DFT results

crystal & space group & case & functional & remark & result & experiment \\
\hline
In4SbP3 & No. 215 & +2.4% (001) biaxial strain & PBE & - & lowest optical phonon frequency at Γ (imaginary shown as negative) 62.94 cm-1 & - \\
rutile TiO2 & P42/mnm & +2.4% biaxial strain in the (001) plane, other dimensions held & PET-OMat-S (machine-learned potential) & - & energy relative to the unstrained structure 15.24 meV/atom; average of the two in-plane principal stresses (tension taken as positive) 8.769 GPa & - \\
rock salt indium(III) arsenide & No. 225 & - & PBEsol+D3 & without LO-TO splitting & top zone-centre optical mode 130 cm-1 & InAs (F-43m): highest zone-centre phonon = 215 cm⁻¹ (polycrystal, far-infrared reflectivity) \\
ScMn2Sb2 & No. 164 & (0001) plane strained biaxially by +2.4%, remaining dimensions unchanged & PBEsol & - & mean nearest-neighbour (NN) spacing 2.689 angstrom; distance from scandium to the closest atom in its first coordination shell 2.990 angstrom; distance from scandium to the furthest atom in its first coordination sphere 2.990 angstrom & - \\
GaAl2PAs2 & No. 119 & - & PET-MAD-S 1.6 (machine-learned potential) & - & lowest optical phonon frequency at Γ (imaginary shown as negative) 87.92 cm-1 & - \\
Mo2Ti2CN3 & No. 156 & - & PBEsol & - & density of states within about 0.2 eV of the Fermi energy 0.640 states/eV per atom; electron spin polarization in an energy window around EF -9.14 %; largest local magnetic moment (spin contribution) 0.295 Bohr magnetons & - \\
PtNi3PbSi & No. 156 & - & PBE & - & density of states within about 0.4 eV of the Fermi energy 0.568 states/eV per atom & - \\
PtNi2PdGe2Si2 & No. 6 & - & PBEsol & - & heat of formation -0.52 eV atom⁻¹ & - \\